| Crystal | Space group | System | Method | Result | experiment |
|---|---|---|---|---|---|
| YTaO4 | P-4m2 | at p = 2.5 GPa | DFT-LDA | mean atomic volume 11 Å3/atom | YTaO4 (P2/c) at ambient pressure: volume 12.25 Å³/atom (diffraction) |
| Mg2Zn3CdO6 | Cm | +1.5% uniaxial strain along [010] | DFT (PBEsol) | calculated direct gap E_g,dir 1.166 eV | - |